Task: estimate the rVV10 result for ordered Pd<sub>2</sub>Si<sub>0.5</sub>Ge<sub>0.5</sub> [P-6m2].
Answer: density of states within about 0.2 eV of the Fermi level 0.486 states/eV per atom

Task: estimate the PBEsol result for ordered Hg<sub>0.25</sub>Zn<sub>0.75</sub>S [Pm].
Answer: shortest distance from Zn to its first shell of neighbours 2.291 Å and longest distance from Zn to its first shell of neighbours 2.358 Å

Q: What does MACE-MPA-0+D3(BJ) (machine-learned potential) give for ordered In<sub>0.5</sub>Al<sub>0.5</sub>N [Cm] (-1.5% axial strain in the [100] direction)?
A: The volume is 12.7 Å³ per atom.

Task: estimate the HSE06@PBE result for Bi1 Cs2 F6 Tl1 [Fm-3m].
Answer: theoretical band gap 4.11 eV

Q: What does rev-vdW-DF2 give for C3 Ge1 Si4 [R3m]?
A: The density of states within about 0.2 eV of the Fermi level is 0.242 states/eV per atom.

Q: What does MS2 give for CuZr [Cmcm] (-1.5% biaxial strain in the (100) plane)?
A: The density of states within about 0.2 eV of the Fermi level is 1.004 states/eV per atom and the mean Fermi velocity is 2.433 10⁵ m/s.

Q: What does PBE give for HfSiO4 [I41md] (on the lattice of GeSiO4)?
A: The theoretical smallest direct gap is 3.782 eV.

Task: estimate the PBE0 result for cubic PbTiO<sub>3</sub> [Pm-3m].
Answer: theoretical band gap 3.43 eV

Q: What does r2SCAN give for ordered Hf<sub>0.5</sub>Zr<sub>0.5</sub>O<sub>2</sub> [P-4m2] (-3% biaxial strain parallel to (100))?
A: The volume is 10.8 Å³ per atom.

In experiments on Na2MoO4 (Fd-3m), the volume is 13.50 Å³/atom (298 K, diffraction).
Q: What does PET-OMat-S (machine-learned potential) give for spinel Na<sub>2</sub>MoO<sub>4</sub>?
A: The volume is 13.9 Å³ per atom.

Q: What does HSEsol give for a two-dimensional crystal of O2 W1?
A: The theoretical band gap is 2.05 eV.

Experimentally, O1 Zr3 (P6322) has a = 5.617, c = 5.185 Å (powder, doped, neutron diffraction).
Task: estimate the PBEsol result for O1 Zr3 [P6<sub>3</sub>22] (-1.5% axial strain in the [11-20] direction).
Answer: lattice constant c 5.177 Å, density 6.931 g/cm³, mean distance to the nearest neighbour 2.238 Å, shortest distance from Zr to its first shell of neighbours 2.232 Å, longest distance from Zr to its first shell of neighbours 2.259 Å and mean transverse strain 0.530 %